Calculated properties

compound, symmetry, case, method, result, measured
trigonal ordered Ge0.125Si0.875C, #156, -, HSE06@PBE, calculated smallest valence-to-conduction band gap at the same k-point 4.302 eV, -
rhombohedral KLiNb2O6, #146, -, PBE, conduction-band effective mass 0.90 m0, -
trigonal BaSi2, -, -, r2SCAN, cell volume per atom 25.5 Å3/atom, volume 25.20 Å³/atom (diffraction)
α-PbF2, -, "+1% (010) biaxial strain, out-of-plane dimension fixed", PBEsol, minimum optical phonon frequency ω_min at the Γ point (imaginary modes negative) 23.42 cm-1; ε_∞ (isotropic average) 3.648; direction-averaged n(0) 1.910, "unstrained PbF2 (9-coordinated Pb, Pnma): refractive index 1.847 (at 589 nm, mean over crystal directions if anisotropic); unstrained PbF2 (fluorite, Fm-3m): electronic permittivity 2.9 (approximate value)"